Simulation summary

| formula | space group | system | theory | remark | result | measured |
|---|---|---|---|---|---|---|
| Sc₄Co₄Ge₇ | I4/mmm | - | DFT (r2SCAN) | - | volume per atom 15.1 Å³ per atom | - |
| BaCuSb | P6₃/mmc | - | DFT (r2SCAN) | - | volume per atom 29.2 Å³ per atom | - |
| Sc₂Al | P6₃/mmc | (101̄2)-oriented surface | DFT (r2SCAN) | - | work function φ 3.66 eV | - |
| pyrophanite (manganese titanate) | R3̄ | - | hybrid DFT (HSE06) | - | highest Γ-point phonon frequency without LO–TO splitting (HSE06) 699 cm-1; HSE06 integrated intensity of the strongest infrared band 1848 km/mol per formula unit; HSE06 total integrated infrared absorption intensity per unit volume 111.57 km/mol per Å³; HSE06 IR intensity ratio I_max/ΣI 31 %; frequency ω of the mode with the highest IR intensity at the HSE06 level 284 cm-1 | highest zone-centre phonon 684 cm⁻¹ (ilmenite, ceramic, 300 K, Raman spectroscopy) |
| orthorhombic calcium titanate | - | - | DD-RSH-CAM | - | calculated Eg^dir − Eg (DD-RSH-CAM) 0.00 eV | - |
| LiBiSi₂O₆ | C2/c | - | DFT (r2SCAN) | - | calculated Kane energy EP of the lowest direct interband transition 1.33 eV | - |
| HfSnO₄ | Cmmm | - | r2SCAN+U | - | formation enthalpy -2.91 eV per atom | - |
| Ba₃V₂O₇ | I4/mmm | - | hybrid DFT (HSE06) | - | calculated band gap 2.19 eV | - |
| Na₂ZnS₂ | Ibam | - | AMSET without the carriers' screening of phonons (r2SCAN's bands fitted to HSE06's, with spin-orbit coupling) | - | Fröhlich scattering fraction for electrons in the impurity-free crystal at 600 K 99 %; AMSET n-type PF_best/PF_worst at 600 K and the optimal doping for the best axis 1.1; (S²σ)_max along the best-performing axis (n-type, T = 600 K, AMSET) 1.9 μW/(cm K²); AMSET n-type conductivity at 600 K for n = 10¹⁹ cm⁻³ 28 S/cm; AMSET carrier mobility at an n-type doping level of 10¹⁹ cm⁻³ and T = 600 K 17 cm² V⁻¹ s⁻¹ | - |
| Ca₃TaN₃ | Cmcm | - | DFT (r2SCAN) | - | net spin moment 0.00 μB per atom | - |
| Er₂NiIn₂Sn₄ | Cmmm | (151)-oriented surface, no spin | r2SCAN+rVV10 | - | γ_surf 1.14 J m-2 | - |
| Tl₃Cu₃Ta₂S₈ | C2 | - | HSEsol | - | formation enthalpy -0.74 eV per atom | - |
| AgMgGaTe₃ | Cm | (100)-oriented surface | r2SCAN+rVV10 | may be polar | γ_surf 0.47 J m-2 | - |
| Sc2InO | Cmcm | - | TASK | - | calculated band gap 0.00 eV | - |
| double perovskite Ca2FeWO6 | P21/c | - | r2SCAN+U | - | calculated Eg (direct) 1.87 eV | - |
| CdGa₄Sb₄Se | R3m | - | HSE06+D3 | - | calculated Eg (direct) 0.95 eV; calculated fundamental gap including spin–orbit effects 0.72 eV; ρ 5.74 g/cc; energy relative to the most stable decomposition products 8 meV per atom | - |